{"compound": "BInNP", "space_group": "P3m1", "system": "at 5 gigapascals", "method": "PET-OMAD-S+D3(BJ) (machine-learned potential)", "mean atomic volume [Å³ per atom]": 13.0}
{"compound": "AlInN6Sc2Y2", "space_group": "P2/m", "system": "(001)-plane biaxial strain: -3%", "method": "DFT-r2SCAN", "strain energy Es [meV atom⁻¹]": 33.49, "mean in-plane stress (negative in compression) [GPa]": -14.91}
{"compound": "Hf3Nb2S10", "space_group": "I4/mmm", "method": "SCAN", "E_f [eV/atom]": -1.07}
{"compound": "MoO3 (molybdenum(VI) oxide)", "space_group": "Pm-3m", "system": "with the lattice vectors of ReO3", "method": "DFT-r2SCAN", "remark": "doubtful: two programs disagree under PBEsol", "bulk modulus B [GPa]": 254}
{"compound": "Mn2OS", "space_group": "R-3m", "system": "FM ordering", "method": "DFT (LDA)", "mean atomic volume [Å³ per atom]": 11.7}
{"compound": "Sc3InN4", "space_group": "P-43m", "method": "DFT-PBE", "theoretical smallest direct gap [eV]": 2.191}
{"compound": "As2Sn2Sr", "space_group": "R-3m", "system": "(0001)-plane biaxial strain: -1.6%", "method": "DFT-PBEsol", "lattice strain Δd/d0 of the (0001) planes [%]": 1.509}
{"compound": "Ge4Si3Sn", "space_group": "P-43m", "method": "GFN1-xTB (tight binding)", "mean atomic volume [Å³ per atom]": 24.1}
{"compound": "Cd2MgSeTe2", "space_group": "P3m1", "method": "PET-MAD-S 1.6 (machine-learned potential)", "mean atomic volume [Å³ per atom]": 32.4}
{"compound": "VPtS4", "space_group": "P2/m", "method": "r2SCAN+D3(BJ)", "D(E) averaged from about 0.2 eV below to about 0.2 eV above EF [states/eV per atom]": 0.433, "spin polarization around the Fermi energy [%]": 63.97, "maximum site-projected spin moment [μ_B]": 1.212}
{"compound": "BiO10TaV2", "space_group": "P4", "method": "DFT-PBEsol", "mass density [g/cm³]": 5.815, "average distance from each atom to its closest neighbor [Å]": 1.771, "a-axis lattice constant [Å]": 6.792, "unit-cell parameter c [Å]": 4.035, "average nearest-neighbor distance at the 6-coordinate Bi site [Å]": 2.078}
{"compound": "Cd2MgS4Zn", "space_group": "P3m1", "method": "DFT-PBEsol", "hole eff. mass (directional harmonic avg.) [m0]": 0.431, "polycrystalline shear modulus in the Voigt-Reuss-Hill approximation [GPa]": 19.50, "Young's modulus (Voigt–Reuss–Hill average) [GPa]": 53.06, "elastic tensor component C11 [GPa]": 88.92, "elastic tensor component C12 [GPa]": 51.48}
{"compound": "ThMn12-type Fe11LuTi", "space_group": "Imm2", "method": "DFT-PBE", "theoretical E_CBM − E_VBM over the mesh k-points only (may exceed the true Eg, taken as 0 if below 0.1 eV) [eV]": 0.00}
{"compound": "alpha-PbO2-type titania", "method": "DFT-PBE", "theoretical bandgap energy [eV]": 2.57, "measured": "TiO2 (Pbcn): band gap = 3.18 eV (powder, nanostructure, valence-loss EELS and UV-VIS diffuse reflectance)"}
{"compound": "rock-salt scandium antimonide", "space_group": "Fm-3m", "method": "DFT-PBEsol", "D(E) averaged from about 0.2 eV below to about 0.2 eV above EF [states/eV per atom]": 0.186, "average Fermi velocity [10⁵ m/s]": 6.530}
{"compound": "PbMn2SeTe2", "space_group": "Imm2", "system": "on the lattice of PbMg2SeTe2", "method": "DFT (LDA)", "maximum site-projected spin moment [μ_B]": 4.485}
{"compound": "zinc-blende gallium antimonide", "space_group": "F-43m", "method": "PBE0", "theoretical smallest direct gap [eV]": 0.934, "measured": "band gap = 0.8 eV (80 K, optical absorption edge)"}
{"compound": "NbSi4Ti3", "space_group": "Pmmm", "system": "(001)-plane biaxial strain: +0.5%", "method": "PET-OMat-S (machine-learned potential)", "mean atomic volume [Å³ per atom]": 15.1}
{"compound": "Co2Mo", "space_group": "Fd-3m", "system": "(001)-plane biaxial strain: +1.2%", "method": "DFT-PBEsol", "mean atomic volume [Å³ per atom]": 11.8}
{"compound": "BN", "space_group": "Fmm2", "system": "-2.4% uniaxial strain along [100]", "method": "rev-vdW-DF2", "hole eff. mass (directional harmonic avg.) [m0]": 0.911, "strain energy Es [meV atom⁻¹]": 14.10, "stress along the uniaxial loading direction (positive for tension) [GPa]": -21.08}
{"compound": "O3-type sodium chromite", "system": "with the lattice vectors of NaMoO2", "method": "LDA (VWN)", "maximum site-projected spin moment [μ_B]": 2.568}
{"compound": "MnRuCo2Pt2Ni2", "space_group": "P4/mmm", "system": "-2.4% biaxial strain in the (001) plane", "method": "SevenNet-0 (machine-learned potential)", "remark": "doubtful: it relaxed to a cell whose proportions differ from the given one's by over 8%", "strain energy Es [meV atom⁻¹]": 3.823, "mean in-plane stress (negative in compression) [GPa]": -2.281}
{"compound": "Ge3Sn3N8", "space_group": "Pm", "method": "DFT-r2SCAN", "mean atomic volume [Å³ per atom]": 14.3}
{"compound": "GeSi3VW", "space_group": "Amm2", "method": "PET-OMAD-S (machine-learned potential)", "mean atomic volume [Å³ per atom]": 13.4}
{"compound": "AuCo9In2", "space_group": "Cmmm", "system": "at 6 GPa", "method": "optB88-vdW", "magnetization M [Bohr magnetons per atom]": 1.09}
{"compound": "S3Se3TiZr2", "space_group": "P3m1", "method": "PBE+D3(BJ)", "remark": "doubtful", "unit-cell parameter c [Å]": 17.36}
{"compound": "AuNiSi4", "space_group": "P4/mmm", "system": "at 6 gigapascals", "method": "MACE-MPA-0 (machine-learned potential)", "mean atomic volume [Å³ per atom]": 15.1}
{"compound": "S4Ta3", "space_group": "C2/m", "system": "+2% strain along [100], no Poisson relaxation", "method": "DFT-PBE", "average distance from each atom to its closest neighbor [Å]": 2.492, "shortest Ta–X distance (X in the first shell) [Å]": 2.464, "d_max from Ta to its first coordination shell [Å]": 2.844}
{"compound": "Na2O2Pt", "space_group": "Immm", "method": "rev-vdW-DF2", "mean atomic volume [Å³ per atom]": 13.8, "measured": "volume = 13.71 Å³/atom (diffraction)"}
{"compound": "NbO4V", "space_group": "Cmmm", "method": "optB86b-vdW", "remark": "not the ground state", "maximum site-projected spin moment [μ_B]": 1.328}
{"compound": "PbZrO3", "space_group": "Pm-3m", "system": "at 5 GPa", "method": "LDA (VWN)", "theoretical bandgap energy [eV]": 2.37}
{"compound": "HfZr3S8", "space_group": "I-42m", "method": "optB86b-vdW", "remark": "doubtful: it includes the strain energy of another functional's geometry", "E_f [eV/atom]": -1.53}